Simulation summary

[PBE] SrAu5 [No. 191], -1.5% uniaxial strain along [0001]: calculated band gap E_g = 0.00 eV
[HSE06] SrPbZr2O6 [No. 123]: calculated band gap E_g = 4.39 eV
[r2SCAN] α-Ti [No. 194], at 2 GPa: calculated band gap E_g = 0.00 eV; vs experimental value: Ti (P63/mmc) at ambient pressure: band gap 0 eV (a metal, no gap)
[PBEsol] NbW2Mo3 [C2/m], +0.8% biaxial strain in the (010) plane: calculated band gap E_g = 0.00 eV
[PBE0] cubic perovskite PbTiO3, at 8 GPa: calculated band gap E_g = 3.34 eV
[PBEsol] Sn2Ge3Si3 [No. 8] (remark: doubtful: the gap is so narrow that the bands may be crossed or inverted): calculated band gap E_g = 0.12 eV
[GW (G0W0 from PBE)] HfZrO4 [No. 115]: calculated band gap E_g = 5.91 eV
[HSEsol] BiVAs2Cl2 [No. 6]: calculated band gap E_g = 0.00 eV
[r2SCAN+D3(BJ)] 2H-AlP: calculated band gap E_g = 2.29 eV; vs experimental value: AlP (F-43m): band gap 2.43 eV
[HSE03] Ag2AuCl3 [No. 164], on the lattice of Ag2AuBr3: calculated band gap E_g = 1.28 eV
[r2SCAN+rVV10] ThFe2 [Fd-3m], at 9 GPa: calculated band gap E_g = 0.00 eV
[r2SCAN+rVV10] Pb2Ge2Se3Te3 [No. 8], +3% biaxial strain in the (001) plane: calculated band gap E_g = 0.00 eV
[HSE06@PBE] wolframite-type MgWO4, -3% biaxial strain in the (010) plane, other dimensions held: calculated band gap E_g = 5.16 eV; vs experimental value: unstrained MgWO4 (wolframite, P2/c): band gap 4.06 eV (direct, optical absorption)
[PBE0@PBE] MgZnSe2 [No. 186], +2.4% biaxial strain in the (0001) plane: calculated band gap E_g = 3.24 eV
[LDA] CoAgCu2 [No. 12], +1% biaxial strain in the (001) plane: calculated band gap E_g = 0.00 eV
[PBEsol] BaCrSb2 [No. 139], -1.6% uniaxial strain along [001]: calculated band gap E_g = 0.00 eV